Benchmark for orthorhombic LiInSe2

Band gap: calculated: PBEsol 1.65 eV; LDA 1.69 eV; PBE+D3 1.64 eV; PBE0@PBE 3.12 eV; PBEsol+D3(BJ) 1.53 eV; PBEsol+D3 1.49 eV; PBE 1.63 eV; G0W0 from r²SCAN 3.13 eV; PBE+rVV10L 1.60 eV; rev-vdW-DF2 1.60 eV; SCAN 2.10 eV; r2SCAN 2.17 eV; G0W0 with spin-orbit coupling 3.05 eV; HSE06 2.66 eV | lab: 2.83 eV (300 K, UV-vis-NIR transmission); 2.86 eV (orthorhombic, direct)
Density: calculated: PBEsol 4.479 g/cm³; r²SCAN+rVV10 4.48 g/cm³; r2SCAN 4.39 g/cm³; HSE06 4.39 g/cm³; PBE 4.278 g/cm³; r²SCANh 4.42 g/cm³ | lab: 4.47 g/cm³ (orthorhombic)
Static dielectric constant: calculated: PBEsol 8.789; r²SCAN and r²SCAN+rVV10 8.08; r2SCAN 8.1; r²SCANh 7.9 | lab: 8.5 (orthorhombic)
Debye temperature: calculated: r²SCAN+rVV10 202 K | lab: 265 K (calorimetric, adiabatic microcalorimetry from 2 K)
Lattice thermal conductivity at 300 K: calculated: r²SCAN+rVV10 5.1 W/(m K); Boltzmann equation in r²SCAN 5.39 W/(m K) | lab: 4.9 W/(m K) (thermal conductivity, 295 K)